Ti3Hf2C2N3 (Imm2); PBE; calculated E_gap 0.0 eV
half-Heusler ErNiSb (F4̄3m, No. 216), -2.25% biaxial strain in the (001) plane, other dimensions held; r2SCAN (remark: doubtful); DOS within ~0.2 eV of EF 0.254 states/eV per atom; spin polarization ratio near the Fermi energy -80.96 %
TiIrO4 (P21/c); PBEsol; minimum distance from O to its nearest neighbors 1.936 Å; distance from O to its farthest first-shell neighbor 2.015 Å
SnMo3SeTe7 (P3m1); MS2 (remark: doubtful: it includes the strain energy of another functional's geometry); ΔEf -0.2 eV per atom
AuBa₂S₄Sb (Pmmm, No. 47); PET-OMat-S (machine-learned potential); volume per atom 30 A^3/atom
GaIn₅N₆ (P6̄m2, No. 187); HSE06; calculated lowest direct band-gap energy E_dir 1.136 eV
BiCl₆Li₂Tl (Fm3̄m, No. 225); PET-OMAD-S (machine-learned potential); volume per atom 35 A^3/atom
MgS₆Zn₅ (Pmm2, No. 25); PBEsol; static dielectric constant ε0 9
B₈Fe₃Os (Amm2, No. 38); SevenNet-l3i5 (machine-learned potential); ΔEf -0.2 eV per atom
arsenic trisulfide, two-dimensional structure, -1% uniaxial strain in its plane, at right angles to a shortest lattice vector; PET-MAD-S 1.6 (machine-learned potential) (remark: doubtful: it relaxed to a cell whose proportions differ from the given one's by over 8%; without LO-TO splitting); highest-frequency Γ mode without LO–TO splitting 391 1/cm
cobalt(II) sulfide (P4/nmm, No. 129); PBE+D3(BJ); magnetic moment 0.2 μB/atom
AuScSe₂ (P3m1, No. 156), +1.2% biaxial strain in the (11-20) plane; PBEsol; out-of-plane strain normal to (112̄0) -1.087 %
TiSiN2O (Cc), at 8 GPa; MS2 (remark: doubtful); effective mass of electrons 2.33 m0
ordered Sn₁.₅Si₀.₅C₃ (R3m, No. 160); LDA; volume per atom 13 A^3/atom
ordered Sc₀.₅In₀.₂₅Al₀.₂₅N (P2/m, No. 10); PBE; effective mass of electrons 0.51 m0
CoSi (P63/mmc); SevenNet-0 (machine-learned potential); E − E(P213) 522.2 meV atom⁻¹
WMoN2 (P3m1), +2.25% uniaxial strain along [0001]; MACE-MPA-0 (machine-learned potential) (remark: without LO-TO splitting); highest-frequency Γ mode without LO–TO splitting 512 1/cm
rock-salt germanium selenide (Fm3̄m, No. 225); TPSS; volume per atom 22 A^3/atom; vs experiment: GeSe (Pnma): volume 22.91 Å³/atom (diffraction)
antimony (Fm3̄m, No. 225); LDA+SOC; DOS within ~0.2 eV of EF 0.708 states/eV per atom; average electron speed at the Fermi level 13.02 10⁵ m/s
BaPb (Cmcm, No. 63); PET-OMat-S (machine-learned potential); ΔEf -0.6 eV per atom; vs experiment: formation enthalpy -150 kJ/mol
NaO₄VY (I4mm, No. 107); PET-OMat-S (machine-learned potential); volume per atom 12 A^3/atom
gold(III) oxide (Fdd2, No. 43); PBEsol; a-axis lattice constant 10.47 Å; lattice parameter b 12.81 Å; unit-cell edge length c 3.910 Å; mass density 11.19 g cm⁻³; mean distance to the closest neighbouring atom 1.979 Å; vs experiment: a = 10.52, b = 12.827, c = 3.838 Å (diffraction, on the paper's own axes), density 11.33 g/cm³
HfN₅Nb₄ (I4/mmm, No. 139), +1.5% uniaxial strain along [001], other dimensions held; PBE; DOS within ~0.2 eV of EF 0.367 states/eV per atom; elastic strain energy 3.609 meV atom⁻¹; σ (uniaxial, tension positive) 7.297 GPa
Al₂B₄N₅P (P3m1, No. 156); r2SCAN (remark: doubtful: the k-mesh, or the interpolation on it, may be too coarse); DOS within ~0.4 eV of EF 0.157 states/eV per atom
ISb₂Se₈ (I422, No. 97); PET-MAD-S 1.6 (machine-learned potential); volume per atom 29 A^3/atom
W4Se5Te3 (Cm), +1.6% biaxial strain in the (100) plane; PBE+D3(BJ); a-axis lattice constant 26.95 Å; lattice parameter b 3.415 Å; unit-cell edge length c 5.894 Å; mass density 9.454 g cm⁻³; mean distance to the closest neighbouring atom 2.591 Å; minimum distance from W to its nearest neighbors 2.543 Å
FeMnW₂ (P4/mmm, No. 123); PBE; magnetic moment 0.6 μB/atom
As₅In₆P (P3m1, No. 156), +1.2% biaxial strain in the (0001) plane; r2SCAN+D3(BJ)-ATM; calculated E_gap 0.1 eV
Cs2HgS2 (Pbam); r2SCAN; effective mass of electrons 0.64 m0
ordered W₀.₂₅Mo₀.₇₅N (P6̄m2, No. 187), -1.5% biaxial strain in the (0001) plane; PBE; a-axis lattice constant 2.818 Å; unit-cell edge length c 11.54 Å; mass density 11.04 g cm⁻³; mean distance to the closest neighbouring atom 2.148 Å; minimum distance from N to its nearest neighbors 2.125 Å; distance from N to its farthest first-shell neighbor 2.244 Å
Al4P3As (Amm2); LDA; ΔEf -0.6 eV per atom
Mo₂Nb (I4/mmm, No. 139); PBE; θD from elastic constants 418.8 K